Crystal & Space group & Method & Result & expt. \\
\hline
(1 0 0)-oriented PtTe4 surface & C2/m & r2SCAN+rVV10 & surface energy σ 0.36 J/m2 & - \\
Li2Al2VO5 & C2/m & r2SCAN+U & enthalpy of formation -2.83 eV per atom & - \\
Tl3Si26 & R3m & r2SCAN+rVV10 & V/N 21.3 Å³ per atom & - \\
KBa2BiI2 & P4/mmm & HSE06 & theoretical smallest direct band-gap energy E_g,dir 0.63 eV; theoretical band gap with SOC 0.08 eV & - \\
RbDyTe2 & R-3m & HSE06 & enthalpy of formation -1.60 eV per atom & - \\
NaV3O8 & P21/m & HSE06 & theoretical electronic band gap 3.42 eV & - \\
LiMgHf2B6 & R3m & r²SCAN & G 79 GPa; elastic modulus (E) 191 GPa & - \\
BiSI & P-3m1 & r2SCAN+rVV10 & theoretical electronic band gap 1.78 eV & BiSI (Pnma): band gap = 1.59 eV \\
(0001)-oriented CaHf2N2 surface & R-3m & r²SCAN & surface energy σ 1.54 J/m2 & - \\
(1 0 1)-oriented Ba32Ti7SiN32 surface & P1 & r²SCAN & surface energy σ 0.70 J/m2 & - \\
KSnP & R3m & HSE06+D3 & theoretical electronic band gap 1.64 eV & - \\
Zr8Si7Te9 & P-4m2 & r2SCAN+rVV10 & magnetic moment 0.00 μB/atom & - \\
TlReO4 & I41/amd & HSE06 & theoretical electronic band gap 4.31 eV & - \\
Zr4Ta4N11 & C2/m & r²SCAN & density 7.83 g/cc; energy above the convex hull of competing phases 26 meV/atom; crystal binding energy relative to isolated atoms 7.15 eV per atom; electronic DOS g(E_F) 0.05 per eV per atom & - \\
NiGe & P213 & r²SCAN & bulk modulus B_0 149 GPa & - \\
ErIr3B & Pm-3m & r²SCAN & density 17.18 g/cc; energy above the convex hull of competing phases 36 meV/atom; electronic DOS g(E_F) 0.46 per eV per atom & - \\